Simulation summary

* CsNbOF<sub>4</sub> [No. 5]: DD-RSH-CAM with spin-orbit coupling calculated difference between the lowest direct and fundamental band gaps (E<sub>dir</sub> − E<sub>g</sub>) in DD-RSH-CAM 0.04 eV
* Cs<sub>3</sub>Y<sub>2</sub>I<sub>9</sub> [No. 15]: r2SCAN+U ΔSCF, scaled to measurement estimated position of the lowest-energy 4f–5d absorption of trivalent cerium 3.01 eV
* (001)-oriented CuAu-ordered CuAlS<sub>2</sub> surface: r2SCAN+rVV10 (remark: may be polar) surface energy γ 1.71 J/m2
* Lu<sub>4</sub>MgAl<sub>6</sub>O<sub>16</sub> [No. 12]: DD-r2SCANH with spin-orbit coupling difference between the lowest direct and fundamental band gaps (E<sub>dir</sub> − E<sub>g</sub>) in DD-r2SCANH 0.05 eV
* LaInS<sub>2</sub> [No. 194]: r2SCAN+rVV10 density 4.62 g cm⁻³, energy above the convex hull of competing phases 150 meV per atom, E<sub>coh</sub> 4.87 eV per atom
* CaB6 [Pm-3m]: HSE06 calculated minimum direct energy gap 0.33 eV; vs experiment: band gap = 1.0 eV (at X point, approximate, ARPES)
* Tl2Ga4O9 [P3c1]: r²SCAN calculated VBM–CBM gap 1.41 eV
* Sc14Se6S15 [P21/m]: r2SCAN+rVV10 calculated VBM–CBM gap 0.58 eV
* tetragonal Sr<sub>2</sub>MgWO<sub>6</sub>: r²SCAN E<sub>f</sub> -3.03 eV per atom
* Pr<sub>2</sub>RuI<sub>2</sub> [No. 164]: r2SCAN+rVV10 average volume per atom 33.9 Å3/atom
* Hf<sub>7</sub>Ge<sub>15</sub>O<sub>40</sub>(BO<sub>4</sub>)(AsO<sub>4</sub>) [No. 1], no spin: r²SCAN density 5.38 g cm⁻³, E<sub>coh</sub> 5.73 eV per atom
* KPdSe [P21/c]: r²SCAN calculated VBM–CBM gap 0.26 eV
* ZrTi<sub>8</sub>Si<sub>15</sub>O<sub>48</sub> [No. 1]: r2SCANh calculated VBM–CBM gap 4.79 eV
* (30-31)-oriented Nb<sub>3</sub>GaSi<sub>5</sub> surface [No. 152]: r²SCAN workfunction 4.28 eV
* LiTi<sub>3</sub>O<sub>4</sub> [No. 162]: r²SCAN density 4.30 g cm⁻³, energy above the convex hull of competing phases 115 meV per atom, E<sub>coh</sub> 6.10 eV per atom, density of states at the Fermi level 0.29 per eV per atom
* W<sub>2</sub>AlGeSi<sub>2</sub> [No. 39]: r²SCAN total magnetic moment per atom 0.00 μB per atom
* (120)-oriented LaIrO<sub>3</sub> surface [No. 62]: r²SCAN surface energy γ 1.40 J/m2
* ordered Mg<sub>0.25</sub>Zn<sub>0.75</sub>O [No. 31]: HSE06 calculated minimum direct energy gap 3.23 eV; vs experiment: Mg0.25Zn0.75O (alloy, wurtzite, P63mc): band gap = 3.8 eV (film, 300 K, optical absorption)
* (210)-oriented LaZr<sub>2</sub>N<sub>4</sub> surface [No. 227]: r²SCAN surface energy γ 1.23 J/m2
* (001)-oriented YZrPt<sub>2</sub> surface [No. 38]: r²SCAN surface energy γ 1.36 J/m2
* WTeSe [Pnnm]: r²SCAN bulk modulus B<sub>0</sub> 31 GPa
* TiRe<sub>2</sub> [No. 139]: r²SCAN total magnetic moment per atom 0.00 μB per atom
* HfMnB<sub>4</sub> [No. 65]: r²SCAN E<sub>f</sub> -0.67 eV per atom
* Zr<sub>3</sub>Cd<sub>2</sub>B<sub>4</sub> [No. 164]: r2SCAN+rVV10 density 7.10 g cm⁻³, energy above the convex hull of competing phases 24 meV per atom, E<sub>coh</sub> 5.84 eV per atom, density of states at the Fermi level 0.22 per eV per atom
* HfGeO4 [I41/amd]: r²SCAN density 7.52 g cm⁻³, energy above the convex hull of competing phases 24 meV per atom, E<sub>coh</sub> 6.40 eV per atom
* (210)-oriented ZrRhAs surface [No. 62]: r²SCAN surface energy γ 1.44 J/m2
* LaTiSbO6 [P312], (0001) surface: r²SCAN (remark: perhaps lowered by a distortion) surface energy γ 1.18 J/m2
* Cs<sub>2</sub>Au [No. 136]: r²SCAN average volume per atom 65.7 Å3/atom
* BiSbS<sub>3</sub> [No. 198]: r2SCAN+rVV10 average volume per atom 27.0 Å3/atom
* Na<sub>2</sub>BeSiSe<sub>4</sub> [No. 7]: r²SCAN modulus of elasticity in shear 17 GPa, elastic modulus (E) 44 GPa
* (110)-oriented WGe surface [No. 198]: r²SCAN surface energy γ 1.73 J/m2
* CaCdO<sub>2</sub> [No. 62]: HSE06 calculated minimum direct energy gap 2.15 eV, calculated E<sub>gap</sub> with SO coupling 2.06 eV, density 5.58 g cm⁻³, energy above the convex hull of competing phases 98 meV per atom; vs experiment: Cd0.5Ca0.5O (alloy, Fm-3m): optical gap = 2.83 eV